DFT results

α-Li2O, +2% isotropic strain within the (001) plane | LDA | atomic volume: 7.9 Å³ per atom; vs observed: unstrained Li2O (Fm-3m): volume = 8.19 Å³/atom (diffraction)
MgPbS2 (space group P4/mmm) | PBEsol | near-Fermi-level density of states (DOS, window half-width ≈ 0.4 eV): 0.035 states/eV per atom | Voigt–Reuss–Hill shear modulus: 37.42 GPa | polycrystalline Young's modulus (Hill): 94.17 GPa | frequency of the highest optical mode at Γ in the computed cell: 209.6 1/cm | ν (Hill average): 0.258 | aggregate compressional wave velocity V_P: 4.560 km s⁻¹
MoTaW2 (space group P4/mmm) | PBEsol | direction-averaged resistivity scaling figure of merit (ρ_0λ): 9.866 10⁻¹⁶ Ω m² | ρ_0λ within the basal plane: 9.966 10⁻¹⁶ Ω m² | c-axis resistivity–mean free path product: 9.672 10⁻¹⁶ Ω m² | ν (Hill average): 0.305 | aggregate compressional wave velocity V_P: 5.206 km s⁻¹ | polycrystalline transverse sound velocity: 2.757 km s⁻¹
HfZrW2N4 (space group I-4m2) | r2SCAN | near-Fermi-level density of states (DOS, window half-width ≈ 0.2 eV): 0.506 states/eV per atom
AlB2-type ZrB2 (space group P6/mmm) | optB86b-vdW | near-Fermi-level density of states (DOS, window half-width ≈ 0.2 eV): 0.104 states/eV per atom
K (space group Fm-3m) | PBEsol | bulk modulus: 4 GPa; vs observed: K (Im-3m): bulk modulus = 3.1 GPa (293 K)
tetragonal PbTiO3 (space group P4mm), +1.6% biaxial strain in the (001) plane | SevenNet-0 (machine-learned potential) (remark: doubtful: it relaxed to a cell whose proportions differ from the given one's by over 8%) | elastic strain energy: 2.995 meV per atom | mean in-plane stress (negative in compression): 2.032 GPa
hcp Mg, +4.5% biaxial strain parallel to (10-10), zero out-of-plane strain | PBEsol | electron-phonon resistivity at 300 K: 4.6 μΩ cm; vs observed: unstrained Mg (HCP, P63/mmc): resistivity = 4.5 μΩ cm (298 K)
In2S3 (space group Cc) | HSE06@PBE | computed E_gap: 2.52 eV; vs observed: In2S3 (I41/amd): band gap = 2.12 eV (powder, optical characterisation)
B2 CuY | PET-OMat-S (machine-learned potential) | atomic volume: 20.9 Å³ per atom
LuBi2O4Br (space group P4/mmm) | PBEsol | C33: 85.91 GPa | C44: 30.04 GPa | ν (Hill average): 0.263 | aggregate compressional wave velocity V_P: 3.843 km s⁻¹ | polycrystalline transverse sound velocity: 2.178 km s⁻¹ | Θ_D (elastic): 282.1 K
WTaC2 (space group P3m1) | r²SCAN+SOC | computed E_gap: 0.00 eV
rock-salt TiN, at 1.5 GPa | r2SCAN | atomic volume: 9.4 Å³ per atom; vs observed: TiN (Fm-3m) at ambient pressure: volume = 9.49 Å³/atom (diffraction)
rock-salt LaS (space group Fm-3m) | PBE | atomic volume: 25.6 Å³ per atom; vs observed: volume = 24.24 Å³/atom (diffraction)
ScGaAl2N4 (space group P-42m), +3.6% isotropic strain within the (001) plane | PBE (remark: without LO-TO splitting) | ω_max(Γ): 676 1/cm
SrCd2P2 (space group P-3m1), same cell size and shape as SrZn2P2 | PBEsol | computed E_gap: 0.82 eV
CaMg2N2 (space group P-3m1) | GLLB-SC | computed minimum direct band gap: 4.242 eV; vs observed: band gap = 3.25 eV (powder, optical reflectance)
TiCuAl (space group I4mm) | PBEsol | D_calc: 5.434 g cm⁻³ | average distance from each atom to its closest neighbor: 2.588 Å | cell parameter a: 2.831 Å | c-axis lattice parameter: 10.55 Å | average Ti-site bond length (12 nearest neighbors): 2.765 Å
cubic BAs, at 10 GPa | HSE06@PBE | computed E_gap: 1.77 eV; vs observed: BAs (cubic (zinc blende), F-43m) at ambient pressure: band gap = 1.82 eV (single crystal, 300 K, UV-visible absorption)
TiSiN (space group I4_1md) | optB88-vdW (remark: doubtful: it includes the strain energy of another functional's geometry) | formation energy: -0.69 eV per atom
Ga2NP (space group P-4m2) | PET-OMAD-S (machine-learned potential) | Voigt–Reuss–Hill shear modulus: 64.92 GPa | polycrystalline Young's modulus (Hill): 163.8 GPa | C11: 223.5 GPa | C12: 37.71 GPa | C13: 85.14 GPa | C33: 166.0 GPa
rock-salt SrSe (space group Fm-3m) | LDA | computed minimum direct band gap: 2.481 eV; vs observed: smallest direct gap = 4.47 eV (NaCl structure, 2 K, at X)
L12 YPt3, -1% isotropic strain within the (001) plane | r2SCAN | lowest zone-center optical phonon frequency (negative if imaginary): 118.5 1/cm
AgCd (space group Pm-3m), -2.4% uniaxial strain along [111] | PET-OMAD-S (machine-learned potential) | atomic volume: 17.9 Å³ per atom; vs observed: unstrained AgCd (Pm-3m): volume = 18.46 Å³/atom (diffraction)